DFT results

Compound  Symmetry  System  Functional  Remark  Result  lab value
trigonal copper antimony diselenide  P3m1  -  DFT-PBE  -  density 5.356 g/cm³; mean distance to the nearest neighbour 2.517 Å; lattice constant a 4.105 Å; lattice constant c 7.294 Å; mean distance from the Cu site to its 4 nearest neighbours 2.421 Å  -
trigonal Au$_{3}$InGe$_{4}$  P-3m1  -  DFT-PBEsol  -  density 10.04 g/cm³; mean distance to the nearest neighbour 2.702 Å; lattice constant a 4.059 Å; lattice constant c 23.10 Å; mean distance from the Ge site to its first shell of neighbours 2.818 Å  -
A15 Nb$_{3}$Os  -  uniaxially strained by +1% along [001]  DFT-PBE  -  density 11.29 g/cm³; mean distance to the nearest neighbour 2.656 Å; shortest distance from Os to its first shell of neighbours 2.876 Å; longest distance from Os to its first shell of neighbours 2.905 Å; mean transverse strain -0.224 %  unstrained Nb3Os (Pm-3n): density = 11.59 g/cm³
cubic K$_{2}$TaVO$_{6}$  Fm-3m  -  DFT-PBEsol  -  density 5.746 g/cm³; mean distance to the nearest neighbour 2.073 Å; lattice constant a 7.772 Å; mean distance from the V site to its 6 nearest neighbours 1.891 Å  -
bct elemental tin  I4/mmm  I4/mmm starting geometry  DFT-PBEsol  -  density 7.523 g/cm³; mean distance to the nearest neighbour 3.249 Å; lattice constant a 3.878 Å; lattice constant c 3.484 Å; shortest distance from Sn to another atom 3.249 Å  a = 3.182, c = 5.831 Å (diffraction); Sn (β (white), I41/amd): density = 7.31 g/cm³ (293 K)
GeTi2O6  C2  -  DFT-PBEsol  doubtful  density 2.853 g/cm³; lattice constant a 9.251 Å; lattice constant c 5.951 Å; β of the conventional cell 92.37 °  -
tetragonal Ge$_{2}$HfSiO$_{6}$  P4/mmm  -  DFT-PBE  -  density 6.302 g/cm³; mean distance to the nearest neighbour 2.007 Å; lattice constant a 3.972 Å; lattice constant c 7.480 Å; mean distance from the Si site to its 6 nearest neighbours 1.877 Å  -
SrZrO3  Imma  -  DFT-PBE  -  density 5.334 g/cm³; mean distance to the nearest neighbour 2.188 Å; lattice constant a 5.857 Å; lattice constant b 8.224 Å; lattice constant c 5.865 Å; shortest distance from Zr to another atom 2.103 Å  SrZrO3 (Pnma): density = 5.45 g/cm³
orthorhombic Hf$_{2}$ZrSiO$_{8}$  Pmm2  -  DFT-PBE  -  density 7.687 g/cm³; mean distance to the nearest neighbour 1.985 Å; lattice constant a 3.476 Å; lattice constant b 3.507 Å; lattice constant c 10.71 Å; mean distance from the Si site to its 4 nearest neighbours 1.913 Å  -
NaCl-type potassium iodide  -  -  DFT-r2SCAN  -  density 3.091 g/cm³; mean distance to the nearest neighbour 3.546 Å; lattice constant a 7.092 Å; mean distance from the K site to its 6 nearest neighbours 3.546 Å  density = 3.115 g/cm³, a = 7.05 Å (298 K)
rhombohedral CaFe$_{4}$O$_{8}$  R-3m  -  DFT-PBEsol  -  density 4.469 g/cm³; mean distance to the nearest neighbour 1.921 Å; lattice constant a 5.523 Å; lattice constant c 16.52 Å; mean distance from the Fe site to its 6 nearest neighbours 1.888 Å  -
clausthalite (lead monoselenide)  -  -  DFT-r2SCAN  -  density 8.057 g/cm³; mean distance to the nearest neighbour 3.090 Å; lattice constant a 6.179 Å; mean distance from the Pb site to its 6 nearest neighbours 3.090 Å  density = 8.1 g/cm³ (clausthalite, 288 K), a = 6.12 Å (cubic, 298 K)
HfTa2Nb2N5  R-3m  -  DFT-PBEsol  -  density 12.42 g/cm³; mean distance to the nearest neighbour 2.191 Å; lattice constant a 3.115 Å; lattice constant c 38.01 Å; mean distance from the Hf site to its 6 nearest neighbours 2.222 Å  -
hexagonal Cr$_{3}$Mn$_{3}$Ir$_{2}$  P-6m2  -  DFT (LDA)  -  density 12.85 g/cm³; mean distance to the nearest neighbour 2.458 Å; lattice constant a 5.107 Å; lattice constant c 4.035 Å; mean distance from the Mn site to its 12 nearest neighbours 2.520 Å  -
alpha-elemental iron  -  -  DFT-PBE  -  density 8.153 g/cm³; mean distance to the nearest neighbour 2.454 Å; lattice constant a 2.833 Å; mean distance from the Fe site to its 8 nearest neighbours 2.454 Å  density = 7.86 g/cm³ (bc cubic, 293 K), a = 2.867 Å (α (bcc), 298 K, ferromagnetic, slight tetragonality neglected)
trigonal Hg$_{2}$Au$_{2}$O$_{5}$  P-3m1  -  PBE+D3(BJ)  -  density 11.93 g/cm³; mean distance to the nearest neighbour 2.260 Å; lattice constant a 3.410 Å; lattice constant c 12.10 Å; mean distance from the Hg site to its 6 nearest neighbours 2.518 Å  -
cubic CaHg$_{5}$  F-43m  -  DFT-PBE  -  density 10.73 g/cm³; mean distance to the nearest neighbour 3.229 Å; lattice constant a 8.643 Å; mean distance from the Hg site to its first shell of neighbours 3.283 Å  -
tetragonal NbZr$_{2}$SiO$_{8}$  P-4m2  -  DFT-PBE  -  density 5.463 g/cm³; mean distance to the nearest neighbour 1.981 Å; lattice constant a 3.510 Å; lattice constant c 10.64 Å; mean distance from the Si site to its 4 nearest neighbours 1.927 Å  -
trigonal Ti$_{3}$V$_{3}$Al$_{2}$C$_{4}$  P-3m1  -  DFT-r2SCAN  -  density 4.709 g/cm³; mean distance to the nearest neighbour 2.169 Å; lattice constant a 2.989 Å; lattice constant c 18.15 Å; mean distance from the V site to its first shell of neighbours 2.058 Å  -
CrAs  Pnma  -  DFT-PBEsol  -  density 7.263 g/cm³; mean distance to the nearest neighbour 2.405 Å; lattice constant a 5.451 Å; lattice constant b 3.542 Å; lattice constant c 6.012 Å; mean distance from the Cr site to its 6 nearest neighbours 2.482 Å  density = 6.81 g/cm³ (B31 (MnP type)), a = 5.741, b = 3.486, c = 6.222 Å (diffraction, on the paper's own axes)
cubic LuYCo$_{4}$  F-43m  uniaxially strained by +1% along [110]  DFT-PBE  -  density 9.193 g/cm³; mean distance to the nearest neighbour 2.646 Å; shortest distance from Y to its first shell of neighbours 2.933 Å; longest distance from Y to its first shell of neighbours 3.089 Å; mean transverse strain -0.373 %  -
cubic Ni$_{2}$CoSn  F-43m  -  DFT-PBE  not the ground state  density 9.353 g/cm³; mean distance to the nearest neighbour 2.572 Å; lattice constant a 5.939 Å; mean distance from the Co site to its 8 nearest neighbours 2.572 Å  -
L12 Cu3Au  Pm-3m  -  DFT-PBE  -  density 11.90 g/cm³; mean distance to the nearest neighbour 2.674 Å; lattice constant a 3.782 Å; mean distance from the Cu site to its 12 nearest neighbours 2.674 Å  a = 3.75 Å (L1_2)
aluminium arsenide  -  biaxially strained by -1.5% in the (110) plane  DFT-PBEsol  -  density 3.766 g/cm³; mean distance to the nearest neighbour 2.437 Å; shortest distance from Al to its first shell of neighbours 2.437 Å; longest distance from Al to its first shell of neighbours 2.452 Å; strain normal to the (110) plane 1.022 %  unstrained AlAs (cubic, F-43m): density = 3.76 g/cm³ (300 K)
Fe6PtCu  P4/mmm  -  DFT-PBEsol  -  density 10.50 g/cm³; mean distance to the nearest neighbour 2.509 Å; lattice constant a 3.621 Å; lattice constant c 7.158 Å; mean distance from the Cu site to its 12 nearest neighbours 2.515 Å  -
monoclinic Hf$_{3}$VO$_{8}$  C2/m  -  DFT-PBEsol  -  density 8.467 g/cm³; mean distance to the nearest neighbour 1.989 Å; lattice constant a 9.431 Å; lattice constant b 6.262 Å; lattice constant c 4.745 Å; β of the conventional cell 90.23 °  -
GaInN2  Cm  -  DFT-PBE  -  density 6.423 g/cm³; mean distance to the nearest neighbour 2.021 Å; lattice constant a 11.21 Å; lattice constant b 3.374 Å; lattice constant c 5.899 Å; β of the conventional cell 99.80 °  -
orthorhombic Mo$_{2}$S$_{3}$Te  Imm2  -  PBE+D3(BJ)  -  density 6.001 g/cm³; mean distance to the nearest neighbour 2.450 Å; lattice constant a 3.229 Å; lattice constant b 25.67 Å; lattice constant c 5.552 Å; mean distance from the Mo site to its 6 nearest neighbours 2.481 Å  -
tetragonal rhodium(IV) oxide  I4$_{1}$/amd  -  DFT-PBEsol  -  density 6.386 g/cm³; mean distance to the nearest neighbour 1.961 Å; lattice constant a 3.843 Å; lattice constant c 9.500 Å; shortest distance from Rh to another atom 1.961 Å  RhO2 (tetragonal, P42/mnm): density = 7.2 g/cm³ (298 K)
CaCu5-type lanthanum pentanickel  -  -  DFT-PBE  -  density 8.328 g/cm³; mean distance to the nearest neighbour 2.531 Å; lattice constant a 5.000 Å; lattice constant c 3.983 Å; mean distance from the Ni site to its first shell of neighbours 2.473 Å  density = 8.27 g/cm³ (CaCu5 type, calculated from unit cell), a = 5.015, c = 3.987 Å (CaCu5 type)
InAl3B2N6  P3m1  -  rev-vdW-DF2  -  density 4.249 g/cm³; mean distance to the nearest neighbour 1.748 Å; lattice constant a 3.014 Å; lattice constant c 14.97 Å; mean distance from the In site to its 3 nearest neighbours 2.045 Å  -
tetragonal HfZrSe$_{4}$  P-4m2  -  DFT-PBE  -  density 6.731 g/cm³; mean distance to the nearest neighbour 2.685 Å; lattice constant a 4.629 Å; lattice constant c 6.741 Å; mean distance from the Se site to its 2 nearest neighbours 2.685 Å  -